First-principles data

MgZnO2 [P4/mmm], +3% biaxial strain parallel to (001), zero out-of-plane strain by GW (G0W0 from PBE) → computed lowest direct bandgap 3.823 eV; vs measured: MgZnO2 (alloy, P63mc): band gap = 4.5 eV (film)
W3MoS8 [P-6m2] by PBE+D3(BJ) → computed lowest direct bandgap 1.495 eV; vs measured: Mo0.25W0.75S2 (alloy, P63/mmc): band gap = 2.27 eV (1 layer, 300 K, scanning tunnelling spectroscopy)
ZB GaAs, [110]–[001] shear strain: +2.25% by PBE0@PBE → computed lowest direct bandgap 1.683 eV; vs measured: unstrained GaAs (sphalerite, F-43m): band gap = 1.42 eV (298 K)
RbBe2BO3F2 [R32], constrained to the KBe2BO3F2 lattice by HSE06@PBE → computed lowest direct bandgap 8.299 eV; vs measured: unstrained RbBe2BO3F2 (R32): optical gap = 8.18 eV (UV absorption edge)